SnHfS$_{2}$Se$_{2}$ (P3m1) ((0001) biaxial strain, ε = -2.4%) was studied in PBE+D3(BJ), where its computed minimum vertical band gap equals 1.067 eV.
AlGaAsP (Pmm2) (-2.4% biaxial strain in the (010) plane) was studied in PBE+D3(BJ), where its computed minimum vertical band gap equals 1.084 eV.
Zn$_{3}$Mg$_{2}$S$_{5}$ (R3m) was studied in mBJ, where its computed minimum vertical band gap equals 3.960 eV.
Within r²SCAN, SnGeO$_{4}$ (Cmmm) is found to have a computed minimum vertical band gap of 1.720 eV.
Within HSEsol, a sheet of Ge$_{2}$SSe (+4% in-plane biaxial strain) is found to have a computed minimum vertical band gap of 1.826 eV.
Within PBE+D3(BJ), calcium stannate (P4mm) is found to have a computed minimum vertical band gap of 2.679 eV.
InSc$_{2}$YN$_{4}$ (P2/m) ((001) biaxial strain, ε = +1.2%) was studied in HSE, where its computed minimum vertical band gap equals 1.859 eV.
Within r2SCAN+rVV10, SnMgSTe (R3m) (-1.5% biaxial strain in the (0001) plane) (remark: doubtful: the gap is so narrow that the bands may be crossed or inverted) is found to have a computed minimum vertical band gap of 1.268 eV.
Within HSE06+D3(BJ), GaAl$_{2}$P$_{2}$As (P3m1) is found to have a computed minimum vertical band gap of 2.420 eV.
ordered CdS0.25Se0.25Te0.5 (Pm) (-1.5% biaxial strain in the (001) plane) was studied in optB88-vdW (remark: doubtful: the gap is so narrow that the bands may be crossed or inverted), where its computed minimum vertical band gap equals 0.040 eV.
Within HSE06@PBE, AlInPSb (Pmm2) (under uniaxial strain of -3% in the [001] direction) is found to have a computed minimum vertical band gap of 0.953 eV.
Within SCAN, hafnium titanate (P$\bar{4}$m2) is found to have a computed minimum vertical band gap of 2.894 eV.
Experiment gives unstrained ZnO (hexagonal, P63mc) a band gap of 3.3 eV. Within GW (G₀W₀@LDA), rock-salt zinc oxide (Fm$\bar{3}$m) (biaxially strained by +2% in the (111) plane, cell otherwise fixed) is found to have a computed minimum vertical band gap of 2.815 eV.
As measured, unstrained AlSb (zincblende, F-43m) has a smallest direct gap of 2.3 eV (295 K, critical point E0, electroreflectance). Within GGA-PBEsol, aluminum antimonide (F$\bar{4}$3m) (under uniaxial strain of -2.4% in the [110] direction) is found to have a computed minimum vertical band gap of 1.380 eV.
Within HSE06@PBE, ZrHfCl$_{8}$ (P2) (under +2.25% shear between [100] and [010]) is found to have a computed minimum vertical band gap of 5.232 eV.
Ga$_{2}$YLaO$_{6}$ (P4/mmm) was studied in GW (G₀W₀@PBEsol), where its computed minimum vertical band gap equals 4.547 eV.
Within GFN1-xTB (tight binding), SnSi4C5 (P3m1) is found to have a computed minimum vertical band gap of 2.606 eV.
When HfO2 (phase not stated) is measured, the smallest direct gap is 5.9 eV. Within r2SCAN+D3(BJ)-ATM, rutile HfO2 (P42/mnm) is found to have a computed minimum vertical band gap of 4.546 eV.
In the lab, SiO2 (P42/mnm) shows an optical gap of 8.75 eV (single crystal, 290 K, optical absorption threshold). SiO2 (Imma) was studied in revPBE+D3(BJ), where its computed minimum vertical band gap equals 5.512 eV.
Within GGA-PBE, a sheet of Bi$_{2}$Se$_{2}$Te (+1.5% in-plane biaxial strain) is found to have a computed minimum vertical band gap of 1.171 eV.
In experiments on Li2ZrO3 (C2/c), the smallest direct gap is 5.5 eV (powder, UV-vis diffuse reflectance). Within mBJ, monoclinic Li2ZrO3 (C2/c) is found to have a computed minimum vertical band gap of 4.959 eV.
Experimentally, Be2KBO3F2 (R32) has an optical gap of 9.7 eV (7 K, lowest). Within AM05, Be$_{2}$KBO$_{3}$F$_{2}$ (R32) is found to have a computed minimum vertical band gap of 6.373 eV.
Li$_{4}$RbCsCl$_{6}$ (C2/m) was studied in HSE06@PBE, where its computed minimum vertical band gap equals 6.420 eV.
Within GGA-PBEsol, Zn$_{4}$Cd$_{3}$MgO$_{8}$ (P3m1) ((0001) biaxial strain, ε = -2%) is found to have a computed minimum vertical band gap of 0.277 eV.
In experiments on NiF2 (P42/mnm), the band gap is 9.0 eV. rutile NiF2 (P42/mnm) was studied in r2SCAN+rVV10, where its computed minimum vertical band gap equals 3.084 eV.
cubic WCdSr$_{2}$O$_{6}$ was studied in revTPSS, where its computed minimum vertical band gap equals 3.031 eV.
Mg2CdZn3O6 (R3) (+1.2% uniaxial strain along [0001]) was studied in HSE03, where its computed minimum vertical band gap equals 2.676 eV.
Within B3LYP, SiGe (Pmm2) is found to have a computed minimum vertical band gap of 1.875 eV.
Experimentally, AgGaSe2 (I-42d) has a band gap of 1.7 eV (optical absorption edge). chalcopyrite AgGaSe2 (I-42d) was studied in PW91, where its computed minimum vertical band gap equals 0.296 eV.
SnSi$_{3}$C$_{4}$ (P$\bar{4}$3m) (under uniaxial strain of -0.5% in the [111] direction) was studied in DFT-LDA, where its computed minimum vertical band gap equals 1.732 eV.
Within HSE06@PBE, Sr$_{2}$CsAsCl$_{2}$ (P$\bar{6}$m2) (under +1.5% shear between [0001] and [1$\bar{1}$00]) is found to have a computed minimum vertical band gap of 1.171 eV.
Al3Ga5O12 (P1) was studied in RPBE, where its computed minimum vertical band gap equals 3.280 eV.